compound; case; functional; result; expt.
rock-salt sodium bromide; -; r2SCAN; V/N 26 Å³/atom; volume = 26.64 Å³/atom (diffraction)
rutile osmium dioxide; (001)-plane biaxial strain: +3%; PBEsol; perpendicular strain ε⊥ along the (001) normal -2.279 %; -